Computed values

PBEsol+D3(BJ) predicts that orthorhombic Rb<sub>3</sub>K<sub>3</sub>Hg<sub>3</sub>Te<sub>2</sub>Se (space group #44) has an enthalpy of formation of -0.8 eV/atom. LAK predicts that L21 TiPd<sub>2</sub>In has a V/N of 17 A^3/atom. PBEsol gives tetragonal Nb<sub>4</sub>C<sub>3</sub> (space group #139) a basal-plane resistivity due to electron-phonon scattering at 300 K of 34.98 uOhm cm, a 300 K lattice-scattering resistivity along c of 87.33 uOhm cm, a λ of 0.670 and an electron mean free path (EMFP) at 300 K of 4.076 nm. PBEsol gives hexagonal Zr<sub>5</sub>MoC<sub>2</sub>N<sub>4</sub> (space group #187) (remark: without LO-TO splitting) a maximum zone-center phonon frequency (no LO-TO splitting) of 689 cm^-1. r2SCAN+D3(BJ)+SOC gives hexagonal LaZrCu<sub>2</sub>Ga<sub>2</sub> (space group #187) a calculated bandgap of 0.0 eV. PET-OMAD-S+D3(BJ) (machine-learned potential) gives rhombohedral silicon monophosphide (SiP) (space group #166) (under biaxial strain of +2% in the (0001) plane) a strain energy of 8.324 meV atom⁻¹ and a half-trace of the in-plane stress tensor (compression negative) of 3.520 GPa. PBEsol gives cubic Ba<sub>2</sub>YAsO<sub>6</sub> (space group #225) a bulk modulus K of 151 GPa. Experimentally, unstrained NiSi (Pnma) has a band gap of 0 eV (metallic, no gap). PBEsol predicts that B20 NiSi (space group P213) (-1.2% uniaxial strain along [001]) has a calculated bandgap of 0.0 eV. rev-vdW-DF2 predicts that tetragonal MgCd<sub>2</sub>Sn (space group #123) has a density of states N(E) averaged over approximately E<sub>F</sub> ± 0.2 eV of 0.397 states/eV per atom. PBEsol predicts that anti-NiAs-type niobium(III) nitride (remark: without LO-TO splitting) has a maximum zone-center phonon frequency (no LO-TO splitting) of 661 cm^-1. r²SCAN predicts that trigonal CaScCu<sub>2</sub>Pb<sub>2</sub> (space group #164) (under biaxial strain of +1.5% in the (0001) plane) has a density of states N(E) averaged over approximately E<sub>F</sub> ± 0.2 eV of 0.427 states/eV per atom and a half-trace of the in-plane stress tensor (compression negative) of 1.303 GPa. r²SCAN gives rhombohedral K<sub>3</sub>RbZnAs<sub>2</sub> (space group #160) an electron effective mass of 0.26 m_0. LDA predicts that orthorhombic Y<sub>2</sub>ZnSi<sub>2</sub> (space group #71) has an enthalpy of formation of -0.7 eV/atom. HSE06 predicts that monoclinic BaPd<sub>2</sub>Sn<sub>2</sub> (space group #12) (+1.6% [100] uniaxial strain) has a V/N of 26 A^3/atom. r²SCAN gives rhombohedral CsBaSrO<sub>6</sub>I (space group #146) an ε<sub>s</sub> of 11. PBEsol gives orthorhombic LaCuO<sub>3</sub> (space group #40) a bulk modulus K of 125 GPa. PBEsol gives orthorhombic HfNb<sub>3</sub>Sn<sub>2</sub> (space group #38) (remark: without LO-TO splitting) a maximum zone-center phonon frequency (no LO-TO splitting) of 211 cm^-1. HISS gives Rb2AuCuSe2 (space group C2/m) a calculated smallest direct gap of 2.674 eV. In experiments on Mg2SnO4 (alloy, Fd-3m), the static permittivity is 7.6 (microwave cavity). PBEsol gives orthorhombic magnesium orthostannate (Mg<sub>2</sub>SnO<sub>4</sub>) (space group #36) an ε<sub>s</sub> of 15. SevenNet-l3i5 (machine-learned potential) predicts that In4Sb3P (space group Cm) (-1% uniaxial strain along [001]) (remark: without LO-TO splitting) has a maximum zone-center phonon frequency (no LO-TO splitting) of 283 cm^-1. r²SCAN gives Li2PbGeS4 (space group I-42m) (+1.2% uniaxial strain along [001]) a mean ε<sub>trans</sub> of -0.356 %. HISS gives orthorhombic Al<sub>2</sub>In<sub>2</sub>BiAsSb<sub>2</sub> (space group #42) a calculated bandgap of 1.1 eV. HSE06 gives tetragonal TaRu<sub>5</sub>Si<sub>4</sub> (space group #123) (pressure: 8 GPa) a V/N of 13 A^3/atom. HSE06 gives cubic TaIrSi (space group #216) (-2.25% (001) biaxial strain, out-of-plane dimension fixed) a calculated smallest direct gap of 1.767 eV. r²SCAN predicts that orthorhombic In<sub>3</sub>P<sub>2</sub>As (space group #31) (remark: without LO-TO splitting) has a maximum zone-center phonon frequency (no LO-TO splitting) of 334 cm^-1. PBEsol predicts that rhombohedral Hf<sub>2</sub>VC<sub>2</sub> (space group #166) has a bulk modulus K of 174 GPa. LDA predicts that Y3Sb2Te (space group P-3m1) has a lowest zone-center optical phonon frequency (negative if imaginary) of 85.79 cm^-1. PET-OMAD-S+D3(BJ) (machine-learned potential) gives monoclinic InSb<sub>3</sub>STe<sub>5</sub> (space group #8) an enthalpy of formation of -0.2 eV/atom. PET-OMat-S (machine-learned potential) gives cubic Cd<sub>3</sub>PbSe<sub>4</sub> (space group #221) a Hill shear modulus of 26.63 GPa, a Hill Young's modulus E<sub>H</sub> of 68.50 GPa, a maximum phonon frequency at Γ (simulation cell) of 133.7 cm^-1, a ν (Hill average) of 0.286, a longitudinal wave velocity of the polycrystalline aggregate of 3.554 km s⁻¹ and a transverse sound velocity v<sub>t</sub> of the polycrystalline aggregate of 1.944 km s⁻¹. MACE-MPA-0 (machine-learned potential) predicts that CaCu2Sn2 (space group C2/m) (-1.5% uniaxial strain along [001], other dimensions held) has a lowest zone-center optical phonon frequency (negative if imaginary) of 81.06 cm^-1. r²SCAN gives orthorhombic Ca<sub>4</sub>SiGeO<sub>8</sub> (space group #22) an electron effective mass of 0.45 m_0. AM05 predicts that orthorhombic Si<sub>2</sub>Ge<sub>3</sub>C (space group #44) has an enthalpy of formation of 0.3 eV/atom.